Relaxed structures from a DFT study of Pb on Ca's site in CaF2 (Fm-3m)

They can include metastable forms and reference structures, such as a clean host or a free molecule. Learned potentials proposed many of the starting structures, and made any amorphous part.

A periodic cell (Ca19F40Pb, charge -4), relaxed in HSE06:
60
Lattice="-2.7192 5.4383 8.1575 8.1575 5.4383 2.7192 -8.1575 5.4383 -2.7192" pbc="T T T"
F -6.535 6.983 -1.144
Ca -2.689 2.631 -0.119
Ca -5.398 5.436 -0.003
Ca -2.734 8.288 0.081
F -1.334 6.732 1.153
F -4.026 4.044 1.267
F -1.301 4.123 1.284
F -4.096 6.766 1.305
F 1.342 4.104 1.425
F 3.963 4.104 1.377
F 1.238 6.756 1.42
F 3.817 6.809 1.393
F -4.362 9.534 1.352
F -6.731 6.83 1.466
F 1.701 9.229 1.675
F -2.33 8.574 2.335
Ca -2.645 5.422 2.586
Ca -2.712 10.783 2.613
Pb 7.352 5.439 2.737
Ca 2.645 5.48 2.744
Ca -0.094 8.221 2.671
Ca 0.067 2.717 2.756
Ca -5.336 8.119 2.829
F -3.964 6.632 3.943
F -9.314 9.366 3.867
F -1.336 4.058 3.98
F -1.3 6.685 3.96
F -3.967 12.211 4.016
F 1.286 4.098 4.131
F 3.971 6.8 4.089
F 1.321 6.868 4.112
F -6.703 9.543 4.077
F -4.018 9.566 4.088
F 1.432 9.587 4.205
F -1.23 12.19 4.2
F -1.233 9.53 4.295
F 6.552 7.142 4.457
Ca 0.016 5.459 5.444
Ca -2.74 8.075 5.397
Ca 2.775 8.169 5.441
Ca -2.635 13.559 5.365
Ca -5.298 10.851 5.463
Ca 0.077 10.871 5.525
F -5.02 7.746 5.796
F -0.988 7.132 6.48
F 4.199 9.466 6.62
F -3.908 12.137 6.695
F 1.538 6.763 6.83
F -6.672 9.634 6.786
F -3.841 9.553 6.829
F 1.377 12.223 6.811
F -6.627 12.274 6.788
F 1.489 9.506 6.873
F -1.188 9.619 6.945
F -1.266 12.249 6.875
Ca 0.065 8.136 8.181
Ca -2.636 10.881 8.15
Ca 0.045 13.671 8.159
Ca 2.723 10.968 8.287
F 3.859 9.16 9.124

A periodic cell (Ca19F40Pb, charge +2), relaxed in DD-RSH-CAM with forces of up to 0.17 eV/Å left:
60
Lattice="-2.7192 5.4383 8.1575 8.1575 5.4383 2.7192 -8.1575 5.4383 -2.7192" pbc="T T T"
Pb -8.153 5.441 -2.715
F -6.921 6.683 -1.478
F -4.154 4.071 -1.334
F -4.153 6.807 -1.334
Ca -2.761 2.777 0.017
Ca 0.001 5.439 0
Ca -2.762 8.101 0.017
Ca -5.406 5.439 0.062
F -1.241 9.635 1.234
F 1.234 9.632 1.242
F -6.796 6.812 1.299
F -4.071 4.092 1.401
F -1.354 4.052 1.397
F 1.397 4.052 1.356
F -4.071 6.786 1.401
F -1.353 6.827 1.397
F 1.397 6.826 1.355
F -4.016 9.504 1.361
Ca 2.777 5.439 2.715
Ca -5.437 8.158 2.72
Ca 0.017 2.775 2.763
Ca -2.713 5.439 2.776
Ca 0.017 8.102 2.764
Ca -2.78 10.878 2.752
F 6.918 6.684 3.954
F -1.384 9.509 4.003
F 1.361 9.505 4.018
F -1.384 12.245 4.003
F 1.4 4.092 4.073
F -4.078 6.812 4.142
F 1.401 6.786 4.073
F 4.142 6.812 4.08
F -6.859 9.504 4.078
F -4.118 9.53 4.086
F -4.119 12.224 4.086
F -1.333 4.071 4.155
F -1.333 6.806 4.155
F -9.635 9.634 4.205
Ca 0.063 5.439 5.408
Ca -2.733 8.215 5.396
Ca 2.72 8.158 5.439
Ca -5.494 10.877 5.444
Ca -0.005 10.877 5.382
Ca -2.734 13.539 5.395
F 1.298 6.812 6.798
F -4.115 9.489 6.803
F -1.363 9.491 6.762
F 1.354 9.53 6.758
F 1.354 12.224 6.758
F -4.114 12.265 6.803
F -1.363 12.266 6.762
F -3.954 6.681 6.917
F -1.479 6.684 6.923
F 4.079 9.504 6.861
Ca 0.043 8.214 8.143
Ca 2.688 10.878 8.096
Ca 0.044 13.541 8.143
F 1.437 9.51 9.492
F 1.436 12.245 9.493
F 4.206 9.633 9.637

A periodic cell (Ca19F40Pb, charge +1, net moment 1 μB), relaxed in DD-RSH-CAM with forces of up to 0.15 eV/Å left:
60
Lattice="-2.7192 5.4383 8.1575 8.1575 5.4383 2.7192 -8.1575 5.4383 -2.7192" pbc="T T T"
F -6.845 6.771 -1.392
F -4.123 4.077 -1.347
F -4.123 6.8 -1.347
Ca -2.762 2.756 0.007
Ca -5.433 5.438 0.038
Ca -0.013 5.44 0
Ca -2.76 8.122 0.007
Pb -0.009 10.872 0.005
F -6.811 6.806 1.336
F -1.342 9.546 1.325
F 1.313 9.545 1.328
F -4.09 4.087 1.378
F -1.37 4.07 1.376
F 1.363 4.07 1.357
F -4.09 6.791 1.377
F -1.371 6.807 1.377
F 1.363 6.807 1.358
F -4.069 9.51 1.359
Ca -0.006 2.755 2.748
Ca -2.729 5.439 2.746
Ca 2.733 5.439 2.716
Ca -0.006 8.123 2.746
Ca -5.451 8.158 2.719
Ca -2.77 10.877 2.739
F 6.816 6.771 4.043
F -1.385 9.516 4.047
F -1.385 12.239 4.047
F -1.36 4.077 4.109
F 1.365 4.086 4.076
F -4.091 6.805 4.103
F -1.36 6.8 4.11
F 1.364 6.792 4.076
F 4.089 6.805 4.078
F -9.562 9.546 4.112
F -6.834 9.51 4.079
F -4.111 9.525 4.081
F 1.346 9.51 4.056
F -4.11 12.23 4.081
Ca 0.026 5.438 5.419
Ca -2.739 8.195 5.409
Ca 2.706 8.158 5.438
Ca -5.479 10.877 5.442
Ca -0.017 10.877 5.41
Ca -2.739 13.56 5.411
F -4.058 6.771 6.829
F -1.405 6.771 6.832
F 1.323 6.806 6.798
F -4.108 9.508 6.8
F -1.375 9.508 6.781
F 1.343 9.524 6.779
F 4.066 9.51 6.821
F -4.109 12.246 6.799
F -1.374 12.245 6.781
F 1.344 12.23 6.78
Ca 2.686 10.877 8.118
Ca 0.016 8.193 8.151
Ca 0.013 13.562 8.151
F 1.378 9.516 9.505
F 4.099 9.546 9.548
F 1.378 12.239 9.504

A periodic cell (Ca19F40Pb), relaxed in DD-RSH-CAM:
60
Lattice="-2.7192 5.4383 8.1575 8.1575 5.4383 2.7192 -8.1575 5.4383 -2.7192" pbc="T T T"
F -6.738 6.874 -1.282
Ca -2.756 2.747 -0.002
Ca -5.436 5.438 0.029
Ca -0.015 5.44 0
Ca -2.755 8.131 -0.002
Pb -0.01 10.873 0.003
F -4.095 4.082 1.358
F -1.376 4.093 1.354
F 1.341 4.092 1.361
F 4.052 4.085 1.361
F -6.814 6.799 1.381
F -4.096 6.796 1.358
F -1.377 6.785 1.354
F 1.341 6.784 1.361
F 4.051 6.792 1.36
F -1.452 9.441 1.435
F 1.42 9.444 1.438
F -4.116 9.517 1.357
Ca -0.015 2.749 2.744
Ca -2.731 5.439 2.716
Ca 2.702 5.44 2.715
Ca -0.013 8.13 2.741
Ca -5.452 8.156 2.721
Ca -2.761 10.877 2.735
F -9.453 9.444 4.003
F -1.375 4.087 4.065
F 1.348 4.081 4.082
F -4.088 6.799 4.057
F -1.374 6.792 4.066
F 1.347 6.796 4.083
F 4.042 6.799 4.076
F -6.787 9.517 4.082
F -4.092 9.522 4.074
F -1.371 9.522 4.092
F 1.343 9.517 4.102
F -4.092 12.233 4.075
F -1.371 12.232 4.091
F 6.707 6.873 4.152
Ca 0.019 5.437 5.421
Ca -2.733 8.187 5.413
Ca 2.706 8.16 5.439
Ca -5.448 10.877 5.443
Ca -0.018 10.878 5.439
Ca -2.731 13.568 5.414
F -4.163 6.871 6.721
F -1.295 6.872 6.723
F 1.369 6.8 6.801
F -6.797 9.523 6.796
F -4.085 9.53 6.795
F -1.37 9.53 6.804
F 1.348 9.522 6.799
F 4.069 9.516 6.776
F -6.798 12.231 6.796
F -4.085 12.224 6.795
F -1.37 12.223 6.804
F 1.348 12.233 6.8
Ca 2.691 10.877 8.128
Ca 0.011 8.185 8.159
Ca 0.009 13.571 8.159
F 3.993 9.443 9.439

A periodic cell (Ca19F40Pb, charge -1, net moment 1 μB), relaxed in DD-RSH-CAM:
60
Lattice="-2.7192 5.4383 8.1575 8.1575 5.4383 2.7192 -8.1575 5.4383 -2.7192" pbc="T T T"
F -6.689 6.895 -1.188
Ca -2.736 2.734 -0.007
Ca -5.418 5.442 0.035
Ca -2.736 8.138 0.001
Pb 0 10.87 0.004
F -4.081 4.083 1.333
F -1.363 4.061 1.345
F -1.365 6.69 1.28
F -4.226 9.55 1.336
F 1.34 4.097 1.387
F 4.051 4.091 1.361
F -6.796 6.797 1.43
F -4.09 6.804 1.351
F 1.329 6.791 1.363
F 4.02 6.79 1.368
F 1.529 9.428 1.477
F -1.773 9.135 1.756
Ca -0.009 2.738 2.748
Ca -2.713 5.435 2.682
Ca 2.685 5.446 2.708
Ca -0.027 8.143 2.737
Ca -5.439 8.166 2.721
Ca -2.748 10.863 2.739
F -4.078 6.794 4.036
F -1.384 6.767 3.957
F -9.415 9.421 3.986
F -1.378 4.086 4.054
F 1.311 4.081 4.089
F 1.353 6.8 4.08
F 4.044 6.806 4.071
F -6.761 9.516 4.087
F -4.071 9.517 4.079
F 1.362 9.523 4.121
F -4.031 12.234 4.069
F -1.34 12.235 4.103
F 6.699 6.889 4.172
F -1.331 9.554 4.208
Ca 0.029 5.453 5.42
Ca -2.691 8.173 5.422
Ca 2.723 8.153 5.437
Ca -2.708 13.579 5.408
Ca -5.403 10.874 5.45
Ca -0.003 10.883 5.476
F -0.966 7.161 6.423
F -4.243 6.89 6.682
F 4.08 9.52 6.726
F 1.503 6.775 6.823
F -6.734 9.525 6.788
F -4.045 9.529 6.795
F 1.374 9.518 6.806
F -6.768 12.224 6.798
F -4.056 12.222 6.771
F 1.365 12.239 6.823
F -1.353 12.251 6.814
F -1.348 9.62 6.878
Ca 2.703 10.877 8.122
Ca 0.019 8.178 8.157
Ca -2.717 10.877 8.157
Ca 0.021 13.583 8.166
F 3.974 9.424 9.345

A periodic cell (Ca19F40Pb, charge -2), relaxed in DD-RSH-CAM:
60
Lattice="-2.7192 5.4383 8.1575 8.1575 5.4383 2.7192 -8.1575 5.4383 -2.7192" pbc="T T T"
F -6.64 6.957 -1.127
Ca -2.714 2.751 -0.024
Ca -5.416 5.452 0.009
Ca -2.714 8.198 0.096
Pb -0.184 10.701 0.173
F -1.308 6.705 1.206
F -4.057 4.094 1.314
F -1.351 4.111 1.322
F -4.119 6.774 1.299
F 1.322 6.818 1.341
F -4.24 9.634 1.26
F 1.341 4.13 1.375
F 4.001 6.819 1.35
F -6.774 6.84 1.463
F 1.55 9.418 1.468
F -2.448 8.479 2.419
Ca 0.007 2.757 2.744
Ca -2.698 5.5 2.653
Ca 2.663 5.504 2.683
Ca -5.338 8.2 2.704
Ca -0.139 8.168 2.7
Ca -2.696 10.762 2.699
F -9.36 9.323 3.911
F -1.384 4.074 4.008
F -1.323 6.686 3.993
F -4.076 6.774 4.029
F 4.042 6.834 4.036
F -4 12.235 4.012
F 1.317 4.114 4.09
F 1.337 6.84 4.065
F -6.729 9.531 4.077
F -4.093 9.569 4.13
F 1.402 9.558 4.106
F -1.307 12.231 4.1
F 6.68 6.972 4.197
F -1.252 9.593 4.226
Ca 0.01 5.452 5.449
Ca -2.676 8.15 5.364
Ca 2.736 8.158 5.406
Ca -5.382 10.91 5.448
Ca -2.689 13.578 5.37
Ca 0.049 10.903 5.475
F -0.988 7.163 6.445
F -4.291 6.943 6.63
F 4.091 9.53 6.691
F -4.015 12.228 6.731
F 1.509 6.787 6.814
F -4.015 9.542 6.785
F 1.394 9.518 6.8
F -6.717 9.555 6.773
F -1.313 12.219 6.803
F -6.717 12.263 6.796
F 1.405 12.26 6.823
F -1.31 9.616 6.871
Ca -2.686 10.88 8.116
Ca 2.718 10.879 8.123
Ca 0.034 13.605 8.138
Ca 0.011 8.164 8.165
F 3.974 9.402 9.304
F 1.326 9.56 9.496

A periodic cell (Ca19F40Pb, charge -3, net moment 1 μB), relaxed in DD-RSH-CAM:
60
Lattice="-2.7192 5.4383 8.1575 8.1575 5.4383 2.7192 -8.1575 5.4383 -2.7192" pbc="T T T"
F -6.619 6.931 -1.202
Ca -2.686 2.695 -0.115
Ca -5.42 5.434 -0.006
Ca -2.721 8.188 0.072
F -1.315 6.687 1.198
F -4.025 4.047 1.271
F -1.3 4.09 1.303
F -4.087 6.762 1.289
F -4.299 9.55 1.324
F 1.361 4.09 1.418
F 4.02 4.104 1.382
F -6.741 6.822 1.441
F 1.28 6.751 1.398
F 3.884 6.778 1.408
F 1.675 9.248 1.643
F -2.266 8.616 2.278
Ca -2.645 5.414 2.611
Pb 7.493 5.438 2.702
Ca 2.657 5.467 2.738
Ca -0.075 8.185 2.694
Ca -2.706 10.782 2.693
Ca 0.051 2.721 2.752
Ca -5.345 8.141 2.782
F -3.976 6.661 3.907
F -9.348 9.389 3.922
F -1.336 4.057 4.006
F -1.306 6.697 3.985
F -3.968 12.208 4.04
F 1.303 4.09 4.125
F 1.337 6.842 4.104
F 4.021 6.786 4.082
F -6.712 9.531 4.084
F -4.03 9.554 4.087
F 1.422 9.567 4.192
F -1.257 12.202 4.179
F -1.252 9.549 4.282
F 6.598 7.057 4.384
Ca -2.728 8.097 5.396
Ca 2.777 8.155 5.431
Ca -2.646 13.565 5.389
Ca 0.021 5.452 5.456
Ca -5.32 10.858 5.46
Ca 0.067 10.873 5.51
F -4.948 7.685 5.856
F -1.015 7.097 6.523
F 4.173 9.476 6.649
F -3.962 12.181 6.738
F 1.535 6.772 6.827
F -6.675 9.612 6.789
F -3.873 9.591 6.831
F 1.386 12.228 6.8
F -6.679 12.258 6.792
F 1.472 9.517 6.858
F -1.211 9.609 6.925
F -1.28 12.247 6.855
Ca 0.06 8.152 8.183
Ca -2.633 10.875 8.151
Ca 2.739 10.957 8.187
Ca 0.052 13.638 8.172
F 3.884 9.23 9.186

A periodic cell (Ca19F40Pb, charge -4, net moment 2 μB), relaxed in DD-RSH-CAM:
60
Lattice="-2.7192 5.4383 8.1575 8.1575 5.4383 2.7192 -8.1575 5.4383 -2.7192" pbc="T T T"
F -6.48 7.003 -1.14
Ca -2.677 2.693 -0.071
Ca -5.398 5.432 -0.001
Ca -2.722 8.222 0.038
F -1.295 4.169 1.245
F -1.313 6.734 1.175
F -4.039 4.059 1.253
F -4.075 6.771 1.28
F -4.309 9.547 1.316
F 1.3 4.094 1.43
F 3.916 4.138 1.403
F 1.27 6.76 1.422
F 3.886 6.772 1.429
F -6.735 6.802 1.451
F 1.719 9.252 1.632
F -2.256 8.668 2.254
Ca -2.628 5.428 2.589
Ca -0.011 2.67 2.71
Ca 2.606 5.455 2.74
Ca -0.08 8.227 2.67
Ca -2.719 10.836 2.697
Pb 7.469 5.452 2.76
Ca -5.338 8.144 2.766
F -3.97 6.686 3.892
F -9.222 9.32 3.862
F -1.324 4.085 3.984
F -1.321 6.719 3.972
F 1.286 4.06 4.118
F 3.879 6.739 4.073
F 1.285 6.855 4.111
F -6.654 9.543 4.081
F -4.011 9.548 4.087
F -3.982 12.221 4.056
F 1.431 9.565 4.188
F -1.242 9.531 4.309
F -1.238 12.199 4.274
F 6.168 7.398 4.71
Ca 0.023 5.452 5.43
Ca -2.726 8.075 5.413
Ca 2.799 8.158 5.441
Ca -2.673 13.613 5.405
Ca -5.277 10.868 5.464
Ca 0.079 10.871 5.527
F -4.935 7.649 5.887
F -0.99 7.087 6.527
F 4.205 9.524 6.585
F -3.853 12.117 6.724
F 1.54 6.766 6.819
F 1.481 9.515 6.838
F -6.641 9.611 6.781
F -3.839 9.568 6.812
F -6.617 12.239 6.784
F 1.42 12.226 6.803
F -1.218 12.226 6.912
F -1.174 9.603 6.952
Ca -2.614 10.881 8.148
Ca 0.098 8.154 8.181
Ca 2.749 10.922 8.2
Ca 0.101 13.629 8.174
F 3.529 8.947 8.912

A periodic cell (Ca19F40Pb, charge -4), relaxed in DD-RSH-CAM:
60
Lattice="-2.7192 5.4383 8.1575 8.1575 5.4383 2.7192 -8.1575 5.4383 -2.7192" pbc="T T T"
F -6.489 7.028 -1.094
Ca -2.696 2.64 -0.115
Ca -5.402 5.431 0.004
Ca -2.757 8.276 0.076
F -1.357 6.726 1.142
F -4.03 4.048 1.262
F -1.318 4.125 1.273
F -4.103 6.765 1.302
F 1.32 4.117 1.431
F 3.95 4.104 1.38
F 1.219 6.73 1.431
F 3.817 6.803 1.395
F -4.366 9.536 1.353
F -6.745 6.831 1.489
F 1.752 9.168 1.739
F -2.312 8.598 2.316
Ca -2.654 5.42 2.586
Ca -2.735 10.791 2.611
Ca 2.642 5.475 2.742
Pb 7.37 5.457 2.727
Ca -0.094 8.201 2.678
Ca 0.06 2.717 2.757
Ca -5.345 8.122 2.822
F -9.268 9.321 3.822
F -3.973 6.64 3.934
F -1.308 6.679 3.94
F -1.344 4.059 3.961
F -3.966 12.204 4.012
F 1.273 4.11 4.125
F 3.958 6.803 4.085
F 1.32 6.862 4.117
F -6.689 9.544 4.081
F -4.016 9.558 4.084
F 1.434 9.597 4.233
F -1.236 12.194 4.212
F -1.235 9.532 4.296
F 6.55 7.142 4.465
Ca 0.009 5.465 5.44
Ca -2.738 8.086 5.384
Ca 2.774 8.168 5.443
Ca -2.645 13.561 5.362
Ca -5.293 10.851 5.461
Ca 0.07 10.874 5.535
F -5.006 7.721 5.814
F -0.938 7.19 6.422
F 4.199 9.463 6.608
F -3.891 12.128 6.678
F 1.549 6.76 6.83
F -6.658 9.633 6.785
F -3.842 9.553 6.819
F 1.377 12.223 6.822
F -6.613 12.269 6.78
F 1.488 9.508 6.879
F -1.266 12.242 6.888
F -1.183 9.643 6.967
Ca -2.65 10.88 8.148
Ca 0.063 8.147 8.18
Ca 0.047 13.665 8.164
Ca 2.708 10.957 8.283
F 3.85 9.153 9.119

A periodic cell (Ca19F40Pb, charge -1, atomic moments summing to 0.5 μB), relaxed in r2SCAN:
60
Lattice="-2.7192 5.4383 8.1575 8.1575 5.4383 2.7192 -8.1575 5.4383 -2.7192" pbc="T T T"
F -6.705 6.888 -1.26
Ca -2.732 2.724 -0.016
Ca -5.419 5.431 0.027
Ca 0.001 5.439 0.002
Ca -2.744 8.145 -0.008
F -1.359 4.082 1.337
F -4.083 6.8 1.323
F -1.382 6.784 1.342
F -4.08 4.074 1.354
F 1.346 4.065 1.366
F 4.055 4.081 1.378
F 1.29 6.71 1.368
F -6.803 6.798 1.393
F 3.961 6.764 1.386
F -4.139 9.519 1.363
F -1.521 9.429 1.464
F 1.711 9.183 1.726
Ca -0.006 2.727 2.738
Ca -2.708 5.43 2.688
Ca 2.685 5.434 2.719
Ca -5.437 8.147 2.723
Ca -0.007 8.15 2.732
Ca -2.755 10.872 2.745
F -9.405 9.432 3.927
F -1.366 4.086 4.03
F -4.055 6.763 3.951
F 1.344 4.071 4.083
F -1.359 6.783 4.053
F 1.354 6.805 4.085
F 4.042 6.791 4.084
F -6.76 9.521 4.078
F -4.073 9.504 4.076
F -1.362 9.53 4.108
F -4.062 12.238 4.079
F -1.352 12.229 4.133
F 6.683 6.88 4.239
F 1.336 9.541 4.202
Ca 0.036 5.438 5.418
Ca -2.713 8.163 5.429
Ca 2.719 8.163 5.438
Ca -5.404 10.877 5.444
Ca -2.714 13.586 5.424
Ca -0.012 10.88 5.47
F -4.461 7.157 6.405
F -1.195 6.883 6.694
F 1.421 6.794 6.798
F -6.688 9.543 6.777
F -1.337 9.527 6.819
F 1.364 9.513 6.833
F 4.085 9.509 6.767
F -4.009 9.609 6.797
F -6.775 12.228 6.781
F -1.359 12.228 6.825
F 1.358 12.238 6.804
F -4.066 12.253 6.796
Ca 2.697 10.881 8.13
Pb -2.724 5.447 8.154
Ca 0.026 8.168 8.168
Ca 0.012 13.588 8.178
F 3.985 9.431 9.42
